Computed values

CoNiTi2O6 in R3 by DFT (r2SCAN) => density of states within about 0.4 eV of the Fermi energy 0.596 states/eV per atom, electron spin polarization in an energy window around E_F -13.39 %, largest single-site spin moment (m_max) 2.559 μB
ordered Sn0.25Si0.25Ge0.5(110) in I-42d, H-terminated 6.3 Å slab by HSE06@PBE => computed min. direct gap 2.030 eV
CoAg in R-3m by DFT (PBEsol) => magnetic moment per atom 0.85 μ_B/atom
In3PAsSb(010) in Imm2, d_slab = 10.9 Å by WC => electron affinity (EA) 4.04 eV
InGa3As2Sb2 in P3m1 by DFT (PBEsol) => computed E_gap 0.00 eV
Ge3Si2C in P3m1 by AM05 => density of states within about 0.4 eV of the Fermi energy 0.101 states/eV per atom
common salt by PET-MAD-S 1.6 (machine-learned potential) => cell volume per atom 22.0 Å³/atom; vs measured: volume = 22.42 Å³/atom (295 K, diffraction)
MgZn5O6 in R3, neutral Zn vacancy (site 3 of 3), 24 atoms/cell by DFT (PBEsol) (remark: doubtful: the moment doesn't fit the electron count, so bands are partly filled on this k-mesh) => total spin moment per cell 1.101 μB, largest single-site spin moment (m_max) 0.255 μB
ordered SnSe0.25S1.75 in P3m1, 2D sheet, 1-layer slab by PBE+D3 => cleavage energy 0.31 J/m^2
Na2O6IBr in P21 by DFT (PBEsol) (remark: doubtful) => conduction-band effective mass 2.39 m0
ordered AlP0.5As0.5(11-20) in P3m1, d_slab = 9.8 Å by DFT (LDA) => mean NN distance 2.353 Å, vertical distance between the film's topmost and bottommost nuclei 8.383 Å, minimum nearest-neighbour distance 2.292 Å
zinc telluride by RPBE => conduction-band effective mass 0.08 m0; vs measured: electron mass = 0.13 m_e
Th2Ga in I4/mcm by r2SCAN+D4 => formation energy per atom -0.42 eV/atom
NbSeTe in P63mc, 2D sheet, 5-layer slab by PBE+rVV10L => density of states within about 0.2 eV of the Fermi energy 1.014 states/eV per atom
dhcp aluminium, Ge substitutional (site 1 of 2), +2% (0001) epitaxial strain, dopant fraction 1/36 by DFT (PBEsol) => density of states within about 0.4 eV of the Fermi energy 0.418 states/eV per atom
NbMoCN in P63mc, P substituting for C, 1 in 8 by DFT (PBE) => density of states within about 0.4 eV of the Fermi energy 0.299 states/eV per atom
SnSiGe4C6 in Cm by DFT (r2SCAN) => avg. distance from Si to its 4 NNs 1.939 Å, avg. distance from Ge to its 4 NNs 1.993 Å
ordered Si0.5Ge2.5N4 in Pm, O at the N position (site 5 of 8), substituted fraction x = 1/16 by DFT (PBE) (remark: doubtful) => total spin moment per cell 0.095 μB, largest single-site spin moment (m_max) 0.008 μB
B2 CoTi(110) in Pm-3m, d_slab = 8.4 Å by DFT (r2SCAN) (remark: doubtful) => E_vac − E_F 4.13 eV
YRu3Al2 in P6/mmm by DFT (PBEsol) (remark: doubtful: the average over energy may be far from the value at the Fermi level itself, and can even change the other way) => density of states within about 0.4 eV of the Fermi energy 1.106 states/eV per atom
KRbSn2O3 in R-3m by PBE+D3(BJ) => m_h* (harmonic average over directions) 0.214 m0, Γ-point frequency of the computational cell's topmost phonon branch 678.4 1/cm
9R-zinc monosulfide(11-20) in R3m, d_slab = 7.5 Å by DFT (PBE) => electron affinity (EA) 3.49 eV; vs measured: ZnS (phase not stated): electron affinity = 3.9 eV (300 K)
CoCuSi2(010) in Pmc21, d_slab = 17.0 Å by DFT (PBEsol) => E_vac − E_F 4.05 eV
ZnAuGe2(100) in Pmn21, d_slab = 6.0 Å by revPBE => E_vac − E_F 4.26 eV
ordered Al0.5Ga1.5O3 in Cm by HSE06@PBE => computed E_gap 4.49 eV; vs measured: Al0.5Ga1.5O3 (alloy, monoclinic beta, C2/m): band gap = 5.15 eV (film, XPS energy loss onset)
Na2MgCl4(100) in Pbam, d_slab = 17.2 Å by HSE06@PBE => computed min. direct gap 5.234 eV
ordered Sc0.75Al0.25N(010) in C2/m, d_slab = 7.8 Å by HSEsol => ionisation energy 4.01 eV
KTiPBr2 in P-6m2, Se at the P position, substituted fraction x = 1/7 by DFT (PBEsol) => substitution energy -1.39 eV
rock-salt cadmium monosulfide, P at the S position, substituted fraction x = 1/16 by DFT (PBEsol) => a-axis lattice constant 5.394 Å, avg. dopant–NN distance (6 neighbors) 2.667 Å, change in average atomic volume 0.173 %
Sb2STe2 in R3m by MACE-MPA-0+D3(BJ) (machine-learned potential) (remark: without LO-TO splitting) => maximum zone-center phonon frequency (no LO-TO splitting) 221 1/cm
α-germanium(II) selenide in Pnma, 2D sheet, 3-layer slab by DFT (LDA) => cleavage energy 0.41 J/m^2
W2MoS4Se2 in Cm by MACE-MPA-0+D3(BJ) (machine-learned potential) => arithmetic mean of the Voigt and Reuss shear moduli 48.07 GPa, Young's modulus (Voigt–Reuss–Hill average) 118.0 GPa, ν_VRH 0.228